First-principles data

Calculations on orthorhombic TiSiO₄ (Imm2, orthorhombic) with TPSS yield a volume of 21.5 Å³ per atom. With MACE-MPA-0 (machine-learned potential), we obtain for rhombohedral ordered Mg₀.₇₅Zn₀.₂₅O (R3m, rhombohedral) ((0001) biaxial strain, ε = +1%) a volume of 10.0 Å³ per atom. With r²SCAN, we obtain for monoclinic ordered In₀.₇₅Al₀.₂₅N (Pm, monoclinic) a volume of 14.2 Å³ per atom. Calculations on trigonal Zn₂CaS₂Se (P3m1, trigonal) with PBEsol+D3(BJ) yield a volume of 22.9 Å³ per atom. With MACE-MPA-0 (machine-learned potential), we obtain for cubic Ca (Fm-3m, cubic) (at 8 GPa) a volume of 31.4 Å³ per atom. With PBEsol+U, we obtain for orthorhombic VTaO₅ (Pmm2, orthorhombic) a volume of 12.9 Å³ per atom. Measurements on VTaO5 (Pnma) find a volume of 16.19 Å³/atom (diffraction). Calculations on tetragonal Sn₂SrCaO₆ (I-42m, tetragonal) with r2SCAN+rVV10 yield a volume of 12.8 Å³ per atom. With PET-OMat-S (machine-learned potential), we obtain for tetragonal PdCo₂Fe₃ (P4/mmm, tetragonal) a volume of 12.3 Å³ per atom.